DFT results

RPBE gives a (301) slab of Ni<sub>4</sub>Mo<sub>4</sub>NbP<sub>4</sub> (#87) a RPBE E<sub>ads</sub>(CO, molecular) of -1.56 eV. r2SCAN gives Ir<sub>2</sub>NbTi<sub>3</sub> (#65) an average volume per atom of 15.4 Å³/atom. r2SCAN predicts that a (001) slab of Cu<sub>4</sub>KSe<sub>3</sub> (#123) has a WF of 1.91 eV. r2SCAN gives NbTi<sub>5</sub>C<sub>3</sub> (#12) a rigidity modulus of 64 GPa and an E-modulus of 167 GPa. r2SCAN gives ZrY<sub>2</sub>N<sub>3</sub> (#71) a rigidity modulus of 147 GPa and an E-modulus of 354 GPa. a hybrid's calculation of manganese's light (HSE06 ΔSCF on r²SCAN+U's structure, scaled to measurement) predicts that BiCaS<sub>2</sub>I (#12) has an E<sub>em</sub>(Mn²⁺) of 1.939 eV. HSE06 gives ZnBeSi<sub>2</sub>As<sub>4</sub> (#82) a calculated minimum direct band gap of 1.74 eV. r2SCAN gives a (111) slab of epsilon-vanadyl phosphate (#9) (remark: may be polar) a surface energy of 0.73 J/m2. r²SCAN+U predicts that Cr<sub>8</sub>Sc<sub>7</sub>BiTe<sub>8</sub>O<sub>48</sub> (#2) has a net magnetization of 0.00 μB/atom. PBEsol gives a (010) slab of NiLa<sub>2</sub> (#62) (spin polarization neglected) a surface energy of 0.80 J/m2. band alignment (HSE06, as a correction to r²SCAN+rVV10) gives the (110) surface of Zn3BeSe4 (I-42m) (against: TiO2) a CBO with respect to rutile TiO<sub>2</sub> (HSE06, lowest-energy surface) of 1.75 eV, a HSE06 valence band offset E<sub>v</sub>(rutile TiO<sub>2</sub>) − E<sub>v</sub>(material) of -2.01 eV and a lower of the electron and hole barriers from rutile TiO<sub>2</sub> at the HSE06 level of -2.01 eV. r2SCAN gives magnesium indium telluride (#82) an E<sub>f</sub> of -0.64 eV per atom. r²SCAN+rVV10 predicts that orthorhombic ZnK₂Ge₂O₆ (C222₁) has a net magnetization of 0.00 μB/atom. the study of doping limits (r²SCAN, against HSE06's band edges) predicts that CdAsP (#33) has a lowest Fermi level attainable by p-type doping, referenced to the VBM of -0.31 eV, an E<sub>C</sub> − E<sub>F</sub> at the n-type doping limit of 0.03 eV and a lower of the two doping limits, each measured into the gap from its band edge of -0.31 eV. r²SCANh predicts that Al<sub>27</sub>AgCu<sub>8</sub>As<sub>18</sub>Se<sub>18</sub> (#115) has an E<sub>f</sub> of -0.72 eV per atom. r2SCAN predicts that the (10-11) surface of Ca2Pd5Au12 (R-3m) has an adsorption energy of intact H<sub>2</sub> (r²SCAN) of -0.43 eV. HSE06 gives Cu<sub>3</sub>K<sub>3</sub>As<sub>2</sub> (#166) a calculated minimum direct band gap of 2.06 eV. HSE06 predicts that Cr<sub>2</sub>PdMg<sub>28</sub>CaO<sub>32</sub> (#42) has a calculated E<sub>gap</sub> of 2.19 eV. r²SCANh predicts that PbMg<sub>15</sub>C<sub>8</sub> (#216) has an average volume per atom of 13.9 Å³/atom. Measurements on CaSc2O4 (Pnma) find a density of 3.89 g/cm³. r2SCAN gives calcium scandate (#62) a density ρ of 3.92 g/cm³, an energy above the convex hull of competing phases of -17 meV atom⁻¹ and an E<sub>coh</sub> of 6.76 eV per atom. r²SCANh gives Sc7Al24SbN32 (Cmm2) a calculated E<sub>gap</sub> of 0.97 eV. r²SCAN, against HSE06's band edges gives a Li interstitial defect in danburite (CaSi<sub>2</sub>B<sub>2</sub>O<sub>8</sub>) a donor ionisation energy (E<sub>C</sub> − E<sub>D</sub>) of 1.51 eV, an acceptor level above the VBM of 6.17 eV and a depth ΔE of the deepest defect level from the closer of E<sub>c</sub> and E<sub>v</sub> of 1.51 eV. DD-r²SCANH predicts that lisitsynite (KSi<sub>2</sub>BO<sub>6</sub>) has a calculated E<sub>gap</sub> of 9.92 eV. r2SCAN gives SnIn<sub>31</sub>N<sub>32</sub> (#221) an average volume per atom of 12.7 Å³/atom. r²SCAN+U gives TiCrLi<sub>4</sub>O<sub>6</sub> (#5) (remark: the magnetic order is undecided) a highest magnetic moment on any atom of 1.67 μ_B, a magnetization of 0.23 T and an energy change from FM to the most stable non-FM ordering of 0.0 meV per magnetic atom. r2SCAN predicts that SnCuPt<sub>6</sub> (#225) has a density ρ of 18.22 g/cm³, an energy above the convex hull of competing phases of 30 meV atom⁻¹, an E<sub>coh</sub> of 5.39 eV per atom and a N(E<sub>F</sub>) of 0.84 per eV per atom. r²SCANh predicts that SnGa<sub>8</sub>Zn<sub>12</sub>Cd<sub>3</sub>Ag<sub>8</sub>S<sub>32</sub> (#1) has a calculated E<sub>g</sub> (with SOC) of 2.05 eV, a density ρ of 4.48 g/cm³ and an energy above the convex hull of competing phases of 26 meV atom⁻¹. r2SCAN gives TiSn7O16 (Immm) a rigidity modulus of 100 GPa and an E-modulus of 259 GPa. r2SCAN gives a (10-3) slab of LaTl<sub>3</sub>O<sub>6</sub> (#11) a WF of 5.92 eV. r²SCAN+U gives CaNiGe2O6 (C2/c) a net magnetization of 0.00 μB/atom. r2SCAN predicts that a (001) slab of In<sub>3</sub>BiTe<sub>2</sub> (#139) has a surface energy of 0.30 J/m2. r²SCAN+rVV10 gives Ti<sub>2</sub>Ba<sub>3</sub>O<sub>7</sub> (#139) a net magnetization of 0.00 μB/atom.